| formula | symmetry | functional | result | measured |
|---|---|---|---|---|
| Ir2GdB2 | Fddd | DFT (PBE) | V/N 14.9 Å³ per atom | volume 14.56 Å³/atom (diffraction) |
| VBr2 (vanadium(II) bromide) | Pnn2 | r²SCAN+rVV10 | V/N 24.5 Å³ per atom | - |
| TiMnLiCl6 | P312 | r²SCAN+U+rVV10 | formation enthalpy -1.85 eV per atom | - |
| Rb7CuF9 | P4/mmm | DFT (r2SCAN) | formation enthalpy -2.72 eV per atom | - |
| Au2KRbTe2 | P-3m1 | HSE06 with spin-orbit coupling | HSE06 energy gap without minus with spin-orbit interaction 0.00 eV | - |
| K2CoF6 | Fm-3m | r²SCAN+U | ρ 3.18 g/cm3; formation energy ΔE_cp relative to the most competing phases -77 meV atom⁻¹ | - |
| Cs2NpO4 (cesium neptunate) | I4/mmm | hybrid DFT (HSE06) | theoretical energy gap 3.33 eV | - |
| LaHBr2 | P63/mmc | DFT (PBE) | formation enthalpy -1.62 eV per atom | - |
| CaZnS2 | P63mc | DFT (r2SCAN) | V/N 22.0 Å³ per atom | - |
| TlPt2EuNa | Cc | DFT (r2SCAN) | maximum local magnetic moment 6.74 Bohr magnetons; μ_0M 0.70 T; Fermi-level spin polarization magnitude 50 %; energy change from FM to the most stable non-FM ordering 2 meV per magnetic atom | - |
| Na2FeCl4 | Pbam | DFT (r2SCAN) | magnetic moment 0.00 μB per atom | - |
| SrSi2S5 | Fd-3m | DFT (r2SCAN) | V/N 23.9 Å³ per atom | - |
| Ca3Al2Ge3 | Cmcm | DFT (LDA) | ρ 3.84 g/cm3; N(E_F) 0.262 per eV per atom | - |
| Co5Fe4Ge3 | P3m1 | DFT (r2SCAN) | ρ 8.86 g/cm3; formation energy ΔE_cp relative to the most competing phases 6 meV atom⁻¹; cohesive energy 4.67 eV per atom; N(E_F) 0.19 per eV per atom | - |
| CrO (chromium monoxide) | C2 | r²SCAN+U | theoretical minimum direct band gap 1.85 eV | - |
| Bi3K3O8 | P-3 | r²SCAN+D3 | ρ 5.67 g/cm3 | - |